Simulation summary

| crystal | space group | system | method | remark | mean atomic volume [Å³/atom] | experiment |
|---|---|---|---|---|---|---|
| CdZnSn2Sb4 | I-4 | at 4.5 GPa | HSE06 | - | 30.6 | - |
| CuAuIn2S4 | I-4 | - | PET-MAD-S 1.6 (machine-learned potential) | - | 22.6 | - |
| tetragonal WTi | P42/mmc, No. 131 | - | HSE06 | - | 16.2 | - |
| tetragonal LiCu2P2 | I4/mmm, No. 139 | - | PBEsol | - | 13.9 | volume = 14.43 Å³/atom (diffraction) |
| tetragonal Mg2ScPd3 | P4/mmm, No. 123 | - | PET-OMAD-S (machine-learned potential) | - | 16.2 | - |
| monoclinic Y4CNS2 | P2/m, No. 10 | - | HSE06 | - | 18.1 | - |
| monoclinic Cu2CdGeTeSSe2 | Cm, No. 8 | - | r2SCAN | - | 23.5 | - |
| tetragonal BeCd3Se4 | I-42m, No. 121 | - | HSE06 | - | 25.4 | - |
| chalcopyrite ZnSiP2 | I-42d, No. 122 | - | WC | - | 18.7 | - |
| RbBrF2 | R-3m | - | r2SCAN | - | 27.0 | - |
| 1T-HfSe2 | - | -1% [0001] uniaxial strain | r2SCAN+rVV10 | - | 25.0 | - |
| orthorhombic Cd4MnSe2Te3 | Imm2, No. 44 | - | PBEsol | not the ground state | 30.8 | - |
| cubic PdAu7 | Fm-3m, No. 225 | - | MS-PBEl | - | 16.7 | - |
| C11b Cr2Al | I4/mmm, No. 139 | (110)-plane biaxial strain: +0.8% | PBEsol | - | 12.3 | - |
| ZrO2 | C2/m | - | HSE06 | - | 14.7 | ZrO2 (P21/c): volume = 11.70 Å³/atom (diffraction) |
| Ta3WMo2 | P4/mmm | - | WC | - | 16.5 | - |
| cubic TaNiCo4 | F-43m, No. 216 | - | optB86b-vdW | - | 11.6 | - |
| cubic CdMgPtSb | F-43m, No. 216 | - | N12 | - | 19.3 | - |
| AlS | C2/m | - | rev-vdW-DF2 | - | 21.8 | - |
| orthorhombic LuSc2InGaN5 | Imm2, No. 44 | - | PBEsol | - | 11.5 | - |
| monoclinic GaSbO4 | C2/m, No. 12 | - | PBEsol | - | 12.5 | - |
| BaZn2AlGe | Imm2 | - | PBEsol | - | 21.1 | - |
| Zn3PI3 | Pm | - | WC | - | 29.6 | - |
| rhombohedral SrCdO2 | R-3m, No. 166 | - | vdW-DF-cx | - | 14.9 | - |